Simulation summary

Compound	Symmetry	System	experiment	Theory	Remark	Result
ZrCu	P4/nmm	-	-	r2SCAN	-	near-Fermi-level density of states (DOS, window half-width ≈ 0.2 eV) 0.568 states/eV per atom; ⟨vF⟩ 5.035 10⁵ m/s
Zr₂NbCN₂	P3m1	-	-	PBEsol	-	elastic stiffness constant C33 465.4 GPa; elastic stiffness constant C44 207.3 GPa; intraband plasma frequency ωp (isotropic average) 6.477 eV; basal-plane Drude plasma energy ħω_p 6.587 eV; intraband plasma frequency ωp (E ∥ c) 6.251 eV; directionally averaged resistivity–mean free path product 9.464 10⁻¹⁶ Ω m²
CaMg2As2	P-3m1	at 2 GPa	-	PBEsol	without LO-TO splitting	highest-frequency Γ mode without LO–TO splitting 290 cm⁻¹
Ga₃P₂Sb	P3m1	-	Ga3P2Sb (alloy, F-43m): highest zone-centre phonon 335 cm⁻¹ (film, Raman scattering)	PET-OMAD-S (machine-learned potential)	without LO-TO splitting	highest-frequency Γ mode without LO–TO splitting 353 cm⁻¹
3C-SiC	F-43m	+1% biaxial strain in the (110) plane	unstrained SiC (3C, F-43m): hole mobility 40 cm²/(V s) (300 K, maximum); unstrained SiC (F-43m): electron mobility 800 cm²/(V s) (295 K, Hall mobility)	PBEsol on HSE06 bands + SOC	-	spherically averaged electron mobility μn (300 K) 1966 cm²/(V s); electron mobility at 300 K averaged over directions in the strained plane 2092 cm²/(V s); electron mobility perpendicular to the strained plane at 300 K 1715 cm²/(V s); p-type carrier mobility at 300 K (orientational average) 320.9 cm²/(V s); average hole mobility in the strained plane at 300 K 153.4 cm²/(V s); 300 K hole mobility in the direction normal to the strained plane 656.0 cm²/(V s)
KO₃Br	R3m	-	formation enthalpy -84.3 kcal/mol	PBEsol+D3(BJ)	-	heat of formation -0.8 eV per atom
Li₂CGe	P6₃/mmc	-	-	MACE-MPA-0 (machine-learned potential)	-	heat of formation 0.7 eV per atom
BaAlGa	P-6m2	-	-	PBE	-	elastic stiffness constant C13 15.06 GPa; elastic stiffness constant C33 60.23 GPa; elastic stiffness constant C44 22.32 GPa; ν_VRH 0.225; aggregate compressional wave velocity VP 4.023 km s⁻¹; vt (polycrystal) 2.398 km s⁻¹
hcp scandium	-	at 6 GPa	Sc (α, hcp, P63/mmc) at ambient pressure: Debye temperature 345.3 K (at 0 K)	PBEsol	-	Debye temperature (elastic) 404.6 K
RbN3	P4/mmm	at 4 GPa	-	r2SCAN	-	average volume per atom 17 A^3/atom
SbAlN₂	R3̄m	-	-	PBEsol	-	elastic stiffness constant C13 120.6 GPa; elastic stiffness constant C33 399.3 GPa; elastic stiffness constant C44 39.87 GPa; ν_VRH 0.337; aggregate compressional wave velocity VP 6.494 km s⁻¹; vt (polycrystal) 3.217 km s⁻¹
cubic KSF	-	-	volume 14.47 Å³/atom (diffraction)	PBEsol	-	average volume per atom 15 A^3/atom
aluminium antimonide (AlSb)	F4̄3m	at 4 GPa	AlSb (sphalerite, F-43m) at ambient pressure: band gap 1.6 eV (298 K)	GW (G₀W₀@PBE)	-	calculated band gap Eg 1.6 eV
AlB2-type HfB2	P6/mmm	-	a = 3.142, c = 3.476 Å (hexagonal), density 11.2 g/cm³ (hexagonal, theoretical density)	PBEsol	-	unit-cell edge length a 3.128 Å; lattice parameter c 3.455 Å; theoretical density 11.35 g cm⁻³; mean NN distance 2.037 Å; minimum first-shell distance around B 1.806 Å; longest B–X distance (X = first-shell neighbor) 1.806 Å
TaRuRhCu	P4mm	-	-	PET-OMat-S (machine-learned potential)	-	bulk modulus B 216 GPa
B3 zinc monoxide	-	-1.2% axial strain in the [110] direction	unstrained ZnO (P63mc): bulk modulus 144 GPa	PBEsol	-	bulk modulus B 149 GPa